First-principles data

We ran PBEsol on Fe4CrV (F-43m, cubic) (remark: doubtful) and found that its lowest Γ-point phonon frequency excluding acoustic modes (imaginary reported as negative) is 49.70 1/cm. When PbRhHfLi (F-43m, cubic) is calculated with revTPSS, the cell volume per atom is 16.8 Å3/atom. We ran HSE06 on SrO6Br2 (C2/c, monoclinic) (remark: doubtful) and found that its me* is 1.14 m_0. When C2H6Zn (P21/c, monoclinic) is calculated with r²SCAN+D3(BJ), the unit-cell parameter a is 3.842 Å, the b lattice parameter is 6.666 Å, the c-axis length is 7.431 Å, the crystallographic density Dx is 1.901 g cm⁻³, the mean nearest-neighbor separation is 1.185 Å and the β (conventional cell) is 118.8 deg. Measurements on it find a = 7.457 Å (single crystal, 150 K, single-crystal X-ray diffraction, on the paper's own axes). We ran r2SCAN on Zn2Hg2MgTe5 (C2221, orthorhombic) and found that its cell volume per atom is 32.3 Å3/atom. When Fe2Co4AlSi (P4/nmm) is calculated with SevenNet-l3i5 (machine-learned potential) (remark: without LO-TO splitting), the highest optical phonon frequency at Γ is 314 1/cm. When SnZn2Ba2 (C2/c, monoclinic) is calculated with r²SCAN+rVV10 (remark: doubtful: it includes the strain energy of another functional's geometry), the formation enthalpy is -0.41 eV atom⁻¹. When NaCu3Se2 (R-3m) is calculated with PET-OMat-S (machine-learned potential), the lowest Γ-point phonon frequency excluding acoustic modes (imaginary reported as negative) is 26.30 1/cm. We ran r2SCAN on RhMn (Pmma, orthorhombic) (remark: not the ground state; doubtful) and found that its cell volume per atom is 12.3 Å3/atom. Measurements on RhMn (Pm-3m) find a volume of 14.20 Å³/atom (diffraction). When NbB2 (P6/mmm) (on the lattice of WB2) is calculated with PBEsol, the incompressibility is 361 GPa. When GaSc3N4 (P-6m2, hexagonal) is calculated with PBEsol, the lowest Γ-point phonon frequency excluding acoustic modes (imaginary reported as negative) is 142.2 1/cm. We ran MACE-MPA-0 (machine-learned potential) on Hf9Mg2CaP3 (P-3m1, trigonal) and found that its formation enthalpy is -0.22 eV atom⁻¹. We ran PET-MAD-S 1.6+D3(BJ) (machine-learned potential) on Al2Se5 (C2/m, monoclinic) and found that its cell volume per atom is 24.9 Å3/atom. We ran WC on Fe6GaGe (P-6m2) and found that its DOS near EF (about ±0.2 eV) is 0.567 states/eV per atom, its spin polarization near the Fermi level is -26.65 % and its highest spin magnetic moment among all atomic sites is 2.225 μB. We ran r2SCAN on MnCd4Se4Te (I-4, tetragonal) and found that its directionally averaged hole effective mass (harmonic mean) is 0.226 m_0, its GH is 14.97 GPa, its Young's modulus E in the Hill approximation is 40.77 GPa, its elastic modulus C11 is 65.82 GPa, its elastic modulus C12 is 38.83 GPa and its elastic modulus C13 is 43.40 GPa. When Fe2CoPdNi4 (P4/mmm) is calculated with PBEsol, the lowest Γ-point phonon frequency excluding acoustic modes (imaginary reported as negative) is 141.3 1/cm. When TaMnSr2O6 (Fm-3m, cubic) is calculated with r2SCAN, the cell volume per atom is 12.5 Å3/atom. We ran HSE06 on Li2PbGeS3Se (Cm) (Cm order with 50% unlike pairs) and found that its unit-cell parameter a is 8.034 Å, its b lattice parameter is 9.229 Å, its c-axis length is 6.127 Å, its crystallographic density Dx is 4.482 g cm⁻³ and its mean nearest-neighbor separation is 2.369 Å. We ran LDA on ScTaO4 (P21) (+1.5% shear strain between [100] and [010]) (remark: doubtful: the cell may not be fully relaxed) and found that its directionally averaged hole effective mass (harmonic mean) is 3.403 m_0. We ran DD-PBE0 on AlGaPAs (P3m1, trigonal) ((0001) in-plane biaxial strain of +3%) and found that its computed minimum direct energy gap is 1.235 eV. When InHg2NaS4 (Cm, monoclinic) (with the lattice vectors of AgHg2InS4) is calculated with HSE06, the computed minimum direct energy gap is 1.476 eV and the median energy of optical transitions is 5.987 eV. We ran rSCAN on Al3MoTi4 (P4/mmm, tetragonal) (with the lattice vectors of Ti4MoRu3) and found that its DOS near EF (about ±0.2 eV) is 0.812 states/eV per atom. When SrB2O3F2 (P31m, trigonal) is calculated with r2SCAN (remark: doubtful), the directionally averaged hole effective mass (harmonic mean) is 1.981 m_0. We ran PBEsol on Pt5GeP (P4/mmm, tetragonal) and found that its incompressibility is 228 GPa. When SrPtPb (P213) is calculated with r2SCAN, the DOS near EF (about ±0.4 eV) is 0.475 states/eV per atom. We ran PBEsol on TaNiB (Cmcm) (at 4 GPa) and found that its DOS near EF (about ±0.2 eV) is 0.343 states/eV per atom. We ran rVV10 on SnTaHf2S8 (P3m1, trigonal) and found that its incompressibility is 41 GPa. When CdInSbTe (R3m) is calculated with HSE06, the computed minimum direct energy gap is 0.765 eV. When Ni3Ta2 (P4/nmm, tetragonal) ((001) in-plane biaxial strain of -0.5%) is calculated with PBEsol, the DOS near EF (about ±0.2 eV) is 0.496 states/eV per atom, the strain energy is 0.804 meV per atom and the half-trace of the in-plane stress tensor (compression negative) is -1.894 GPa. We ran MACE-MPA-0 (machine-learned potential) on CoPtPdTe6 (P312, trigonal) and found that its lowest Γ-point phonon frequency excluding acoustic modes (imaginary reported as negative) is 65.09 1/cm. When Zn3PdBa (Pm-3m, cubic) is calculated with WC, the DOS near EF (about ±0.2 eV) is 0.557 states/eV per atom. We ran PBEsol+SOC on MgVO3 (R-3) (spins alternating (10-10) planes) and found that its highest spin magnetic moment among all atomic sites is 0.797 μB and its largest magnitude of the atomic orbital moment μL is 0.023 μB.